Calculated properties

At the hybrid DFT (HSE06) level, rock-salt tantalum carbide (Fm-3m, #225) (uniaxially strained by +0.8% along [110]) shows a computed energy gap of 0.00 eV.
According to DFT (PBEsol), In4Al3N2P5 (R3m, #160) has a computed energy gap of 0.00 eV.
Experiment gives Ba2CoWO6 (Fm-3m) an optical gap of 2.6 eV (single crystal, surface photovoltage at room temperature). At the DFT (r2SCAN) level, double perovskite Ba2CoWO6 shows a computed energy gap of 0.00 eV.
At the hybrid DFT (HSE06) level, BaLaNO (R3m) shows a computed energy gap of 1.94 eV.
At the hybrid DFT (HSE06) level, Pb5SnS5Te (P3m1, #156) (-0.5% isotropic strain within the (0001) plane) shows a computed energy gap of 0.33 eV.
At the hybrid DFT (HSE06) level, BaSrPdAg3Ga4 (I212121) (+1.5% uniaxial strain along [001]) shows a computed energy gap of 0.00 eV.
According to PBEsol+DMFT, NdNi4Si (Cmmm) (remark: 4f levels left out) has a computed energy gap of 0.00 eV.
Experimentally, PtSe2 (1T, P-3m1) has a band gap of 0.62 eV (film, bilayer, scanning tunneling spectroscopy). At the hybrid DFT (HSE06) level, PtSe2 (Pa-3) shows a computed energy gap of 0.00 eV.
According to HSE06+D3(BJ), 1T-VS2 (P-3m1) (at 6 GPa) has a computed energy gap of 0.00 eV.
At the HISS level, MgRh4CoGa2 (P4/mmm, #123) (+3.6% [001]/[110] shear strain) shows a computed energy gap of 0.00 eV.
According to DFT (r2SCAN), magnesium tetraboride (Pnma, #62) (ε_biax = +3.6% in the (001) plane, all other strains zero) has a computed energy gap of 0.29 eV.
According to hybrid DFT (HSE06), Al8SiCN4S2 (Amm2, #38) (uniaxially strained by -1.5% along [100]) has a computed energy gap of 0.00 eV.
As measured, Al0.8Sc0.2N (alloy, P63mc) has a band gap of 5.0 eV (film, absorption edge from spectroscopic ellipsometry). At the DFT-LDA level, ScAl4N5 (Immm) (-3.6% biaxial strain in the (001) plane) shows a computed energy gap of 1.19 eV.
At the DFT (PBEsol) level, Ir8Te5S7 (P1) (-1.2% biaxial strain in the (001) plane) shows a computed energy gap of 0.00 eV.
According to optB88-vdW, Pd3V2S8 (P-3m1, #164) has a computed energy gap of 0.85 eV.
According to WC, Mg6SiGe3 (Immm, #71) has a computed energy gap of 0.00 eV.